Calculated properties

Be3ZnSe4 in P-43m was studied in HSE06, where its theoretical smallest direct gap equals 3.556 eV.

Zr4AgAl3 in Pmmm was studied in PET-OMAD-S (machine-learned potential), where its bulk modulus equals 107 GPa.

Within PET-MAD-S 1.6 (machine-learned potential), Rb2KPdF6 in I4/m is found to have an elastic constant C44 of 10.22 GPa, a Poisson's ratio (Hill average) of 0.330, a longitudinal speed of sound in a polycrystal of 3.818 km/s, a transverse speed of sound in a polycrystal of 1.924 km/s and an elastic Debye temperature of 245.8 K.

Within HSE06, Cs2MgH4 in I4/mmm (+1.6% uniaxial strain along [100], other dimensions held) is found to have a mean distance to the nearest neighbour of 2.319 Å, a shortest distance from Mg to its first shell of neighbours of 1.941 Å and a longest distance from Mg to its first shell of neighbours of 2.185 Å.

Hf₂PbN in P6₃/mmc, hexagonal was studied in LDA, where its volume equals 16.5 Å³ per atom.

Within evGW0@r²SCAN, RbTlPdF₃Br in Pm, monoclinic (+1% isotropic strain within the (001) plane) is found to have a theoretical band gap of 4.68 eV.

ordered LiMg₀.₅Zn₀.₅Sb in P4̄m2, tetragonal was studied in HSE06, where its lattice constant a equals 4.594 Å, its lattice constant c equals 6.501 Å, its density equals 4.201 g/cm³ and its mean distance to the nearest neighbour equals 2.802 Å.

Within SevenNet-l3i5 (machine-learned potential), AgNi₇ in P4/mmm, tetragonal is found to have a volume of 11.8 Å³ per atom.

ScTiCu in P4/nmm, tetragonal was studied in r2SCAN, where its volume equals 17.4 Å³ per atom.

Within TASK, NaAgCdS₂ in P3m1, trigonal is found to have a theoretical smallest direct gap of 1.150 eV.

rutile ruthenium(IV) oxide was studied in r2SCAN, where its density of states within about 0.2 eV of the Fermi level equals 0.499 states/eV per atom, its Drude plasma energy (mean over directions) equals 3.433 eV, its Drude plasma energy (in the basal plane) equals 3.478 eV, its Drude plasma energy (along c) equals 3.341 eV, its resistivity times mean free path, ρλ (mean over directions) equals 14.05 10⁻¹⁶ Ω m² and its resistivity times mean free path, ρλ (in the basal plane) equals 13.74 10⁻¹⁶ Ω m². In the lab, RuO2 (P42/mnm) shows a plasma energy of 5.22 eV (Drude term of Drude-Lorentz fit, bulk) and a plasma energy of 3.16 eV (in the basal plane, reflectivity).

ZrVSn in P4/nmm, tetragonal was studied in PET-MAD-S 1.6 (machine-learned potential) (remark: without LO-TO splitting), where its highest zone-center phonon equals 272 cm⁻¹.